CdAg4Ge2S7 in Cc, monoclinic / r²SCAN+rVV10 (remark: doubtful: it includes the strain energy of another functional's geometry) / E_form -0.42 eV/atom
TiBi2SrO6 in R3, rhombohedral / PBEsol / E_form -2.14 eV/atom
Mo2WTa in Imm2, orthorhombic / r²SCAN+SOC (remark: doubtful: it includes the strain energy of another functional's geometry) / E_form -0.13 eV/atom
Pd2TeSeO6 in Cm, monoclinic / PBEsol (remark: doubtful: it includes the strain energy of another functional's geometry) / E_form -0.62 eV/atom
Al5Sb3Se3 in Pmm2, orthorhombic / HSE06 (remark: doubtful: it includes the strain energy of another functional's geometry) / E_form -0.57 eV/atom
Ga3Ag8 in C2/m, monoclinic / MACE-MPA-0 (machine-learned potential) / E_form -0.03 eV/atom
Cd2Sc2Al3Mg in Immm, orthorhombic / PBEsol / E_form -0.27 eV/atom
ordered Ga0.75Al0.25As0.5Sb0.5 in Cm, monoclinic / BEEF-vdW (remark: doubtful: it includes the strain energy of another functional's geometry) / E_form -0.22 eV/atom
RuCo2Ni2Al5 in Amm2 / HSE06 (remark: doubtful: it includes the strain energy of another functional's geometry) / E_form -0.70 eV/atom
AgGaP2S6 in C2, sheet, 1 layer / PBEsol+D3(BJ) (remark: doubtful: it includes the strain energy of another functional's geometry) / E_form -0.33 eV/atom
Co2VTa3 in Fmm2, orthorhombic / MACE-MPA-0 (machine-learned potential) / E_form -0.21 eV/atom
ReTaSi in P-62m, hexagonal / PET-OMat-S (machine-learned potential) / E_form -0.48 eV/atom
ordered In0.25Ga0.75P in Pm-3m, cubic / BEEF-vdW / E_form 0.07 eV/atom
SnGe6Se5Te2 in Imm2, orthorhombic / PET-OMat-S (machine-learned potential) / E_form -0.20 eV/atom
PdNb in C2/m, monoclinic / r²SCAN / E_form -0.24 eV/atom
ordered Ga0.25Al0.75P0.5Sb0.5 in Cm, monoclinic / HSE06 / E_form -0.42 eV/atom
Y6C3BrCl5 in Cm, monoclinic / PET-MAD-S 1.6+D3(BJ) (machine-learned potential) / E_form -1.86 eV/atom
In5PAsSb3 in Imm2 / optPBE-vdW (remark: doubtful: it includes the strain energy of another functional's geometry) / E_form -0.11 eV/atom
delta-AlLiO2 / PBEsol / E_form -2.77 eV/atom [measured: AlLiO2 (P41212): formation enthalpy = -1190 kJ/mol (298 K, Kubaschewski's thermochemical tables)]
Pd2Rh9Ir3Cr2 in Fmm2, orthorhombic / r²SCAN / E_form -0.05 eV/atom
TaTe2 in R3m, rhombohedral, ultrathin sheet, 1 layer / PET-OMAD-S (machine-learned potential) (remark: doubtful: it includes the strain energy of another functional's geometry) / E_form -0.32 eV/atom
ordered Hf0.5Zr0.5STe in C2/m, monoclinic / r²SCAN+SOC (remark: doubtful: it includes the strain energy of another functional's geometry) / E_form -1.40 eV/atom
Pt4Rh in I4/m, tetragonal / PBEsol / E_form -0.01 eV/atom
Co10WCr in Cm, monoclinic / SevenNet-0 (machine-learned potential) / E_form 0.00 eV/atom